First-principles data

Task: estimate the PBEsol+U result for BeCdZn2O4 [R3m] (remark: doubtful).
Answer: harmonic average of the effective mass of holes over crystal directions 0.771 m₀

Q: What does DFT (r2SCAN) give for La4NiIn3 [Pmm2]?
A: The density of states within about 0.2 eV of the Fermi energy is 0.912 states/eV per atom.

Task: estimate the revM11 result for ZnPb3S2Se2 [R3m, no. 160] (keeping the Pb3CdS2Se2 lattice).
Answer: calculated direct band gap 5.804 eV

Q: What does PET-MAD-S 1.6 (machine-learned potential) give for ordered Cs1.5Na0.5Mo0.5W0.5O4 [P3m1, no. 156] (+1% (0001) biaxial strain)?
A: The volume is 20.9 Å³/atom.

Q: What does DFT-PBEsol give for MoMgBr6 [R-3, no. 148]?
A: The K_0 is 28 GPa.

Task: estimate the DFT-PBEsol result for NbTaBaO6 [Cm, no. 8].
Answer: CBM effective mass 1.20 m₀

Experimentally, MgWO4 (P2/c) has an optical gap of 4.17 eV (at an unstated temperature, by ultraviolet–visible spectroscopy, on a sample made by solid-state reaction).
Task: estimate the DSH result for wolframite-type magnesium wolframate [P2/c, no. 13].
Answer: calculated direct band gap 6.210 eV

Q: What does r²SCAN+D3(BJ) give for ordered Al0.5In0.5N [P-4m2, no. 115] (uniaxial [100] strain of +1%)?
A: The static k value is 10.1.

Q: What does DFT (LDA) give for Mg3TaIr4 [P4/mmm]?
A: The density of states within about 0.2 eV of the Fermi energy is 0.208 states/eV per atom.

Q: What does GW (G0W0 from r²SCAN) give for barium hydride nitride (Ba2NH) [P-3m1, no. 164]?
A: The calculated direct band gap is 2.315 eV.

Q: What does WC give for CaZn2As2 [P-3m1] (-3% biaxial strain in the (0001) plane) (remark: doubtful)?
A: The CBM effective mass is 0.30 m₀.

Task: estimate the HSE12 result for LaPtSbO6 [P312] (+1.6% biaxial strain in the (0001) plane, other dimensions held).
Answer: calculated band-gap energy 4.52 eV

Q: What does DFT (LDA) give for sodium hexafluoroniobate(V) (NaNbF6) [Fm-3m, no. 225] (keeping the InNbF6 lattice)?
A: The calculated direct band gap is 5.736 eV.

Q: What does DFT-PBEsol give for CaFI [P4/nmm, no. 129]?
A: The lowest optical-branch frequency at the BZ center (negative for an imaginary mode) is 53.37 cm^-1, the direction-averaged optical dielectric constant is 3.842, the direction-averaged lattice contribution to the thermal conductivity at 300 K is 2.951 W/m·K, the phonon thermal conductivity perpendicular to the c-axis at 300 K is 4.238 W/m·K, the lattice thermal conductivity κ_L along c at 300 K is 0.377 W/m·K and the mean phonon thermal conductivity κ_ph at 300 K, excluding phonon-isotope scattering is 2.955 W/m·K.

Q: What does DFT-PBEsol give for MgZn3Ge4As8 [P1] (remark: doubtful: the gap is so narrow that the bands may be inverted)?
A: The harmonic average of the effective mass of holes over crystal directions is 0.063 m₀.

Q: What does rVV10 give for AcF2I [P-3m1] (-1.6% uniaxial strain along [1-100])?
A: The strain energy is 1.671 meV atom⁻¹ and the σ (uniaxial, tension positive) is -1.395 GPa.